Calculated properties

| crystal | symmetry | system | theory | remark | result | measured |
|---|---|---|---|---|---|---|
| YPd2Si2 | I4/mmm | - | DFT-PBEsol | without LO-TO splitting | highest Γ-point phonon frequency 452 cm-1 | - |
| Co9Ni2Ir | P-62m | - | r2SCAN+rVV10 | - | magnetic moment per atom 1.5 μB/atom | - |
| CsTlSiCl5Br | Imm2 | - | r2SCAN+SOC | - | calculated E_g^dir 3.151 eV | - |
| LuGeNO2 | Imma | - | DFT-PBEsol | - | hole conductivity effective mass (directional harmonic mean) 0.684 m0 | - |
| Na2PdC2 | P-3m1 | -2.4% uniaxial strain along [0001] | GLLB-SC | - | calculated E_g 2.2 eV | unstrained Na2PdC2 (P-3m1): smallest direct gap = 2.09 eV (powder, diffuse reflectance) |
| AcAg2BS4 | I222 | - | PET-OMat-S (machine-learned potential) | - | isotropic shear modulus μ (Hill approximation) 25.35 GPa; E_Hill 67.65 GPa; Poisson's ratio from the Hill-averaged bulk and shear moduli 0.334; longitudinal acoustic velocity (polycrystalline average) 4.136 km s⁻¹; speed of sound (shear waves, polycrystal) 2.064 km s⁻¹; Debye temperature from elastic constants 252.8 K | - |
| CaInAlF6 | P312 | - | DFT-PBEsol | - | ε_s 12 | - |
| Hf5Hg | P4/mmm | - | HISS | - | cell volume per atom 22 Å3/atom | - |
| Ti2SeS | Imma | - | AM05 | - | near-Fermi-level density of states (DOS, window half-width ≈ 0.2 eV) 0.723 states/eV per atom | - |
| Sn3ZnSeTe3 | Amm2 | - | PET-MAD-S 1.6 (machine-learned potential) | - | B_0 28 GPa | - |
| Al3PAsSb | P3m1 | (11-20)-plane biaxial strain: +0.8% | DFT-PBEsol | - | calculated E_g 0.3 eV | - |
| HfZrCSi | Pmn21 | - | DFT-PBEsol | without LO-TO splitting | highest Γ-point phonon frequency 548 cm-1 | - |
| Ba2SrTl2AsP3 | Cm | - | SevenNet-0 (machine-learned potential) | without LO-TO splitting | highest Γ-point phonon frequency 305 cm-1 | - |
| MnFeInGa | Pmmm | - | DFT-HSE06 | - | magnetic moment per atom 1.7 μB/atom | - |
| CuZrSn | P63mc | - | PET-OMat-S (machine-learned potential) | - | elastic constant C44 73.92 GPa; Poisson's ratio from the Hill-averaged bulk and shear moduli 0.250; longitudinal acoustic velocity (polycrystalline average) 4.801 km s⁻¹; speed of sound (shear waves, polycrystal) 2.773 km s⁻¹; Debye temperature from elastic constants 343.2 K | - |
| CaAg2InS4 | I-42m | - | PBEsol+SOC | - | calculated E_g 0.0 eV | - |
| BaAlGaSe4 | Ama2 | +3% strain along [001], no Poisson relaxation | DFT-PBEsol | - | calculated E_g^dir 2.407 eV | - |
| Zr2Sn | I4/mcm | - | PET-MAD-S 1.6 (machine-learned potential) | - | B_0 100 GPa | - |
| GdIr2Ga2 | I4/mmm | ε_[001] = +2%, uniaxial | PET-OMat-S (machine-learned potential) | - | frequency of the lowest Γ-point optical mode (negative values denote imaginary frequencies) 61.15 cm-1 | - |
| Li2PbGeS4 | I-42m | - | DFT-PBEsol | - | cell volume per atom 20 Å3/atom | - |
| LaCuSnS3 | P21/m | +2% (001) biaxial strain, out-of-plane dimension fixed | vdW-DF3-opt1 | - | calculated E_g^dir 1.554 eV | - |
| TlYS2 | R3m | lattice parameters set to CsYS2 values | DFT-HSE06 | - | calculated E_g 2.3 eV | - |
| ZrRuFeSi | F-43m | - | AM05 | without LO-TO splitting | highest Γ-point phonon frequency 282 cm-1 | - |
| Pb3S2Br2 | C2/m | - | rSCAN | - | cell volume per atom 33 Å3/atom | - |